Calculated properties

crystal & space group & case & lab value & method & E_form [eV atom⁻¹] \\
\hline
In3NaS4 & No. 97 & - & - & r2SCAN+rVV10 & -0.79 \\
barium hexafluorotitanate & No. 166 & - & - & r2SCAN+rVV10 & -4.01 \\
TbMg5 & P6/mmm & no spin & - & DFT-PBE & -0.05 \\
Ga2Pd & No. 225 & - & - & DFT-r2SCAN & -0.44 \\
UTaO5 & P2221 & - & - & r2SCAN+rVV10 & -3.33 \\
V3O2 & No. 129 & - & - & DFT-r2SCAN & -1.77 \\
MgWMoO7 & R3 & - & - & r2SCAN+U & -2.27 \\
Ir2ErSi & No. 141 & nonmagnetic calculation & - & DFT-PBE & -1.01 \\
Sr3Fe4O8Cl2 & C2/m & - & - & DFT-r2SCAN & -2.23 \\
cobalt tetrafluoride & No. 14 & - & - & DFT-r2SCAN & -1.81 \\
KBPO4F & Cc & - & - & DFT-r2SCAN & -2.67 \\
PON & I212121 & - & PON (alloy, I-42d): formation enthalpy -371.7 kJ/mol (298 K, high-temperature solution calorimetry in sodium molybdate melt) & DFT-r2SCAN & -1.28 \\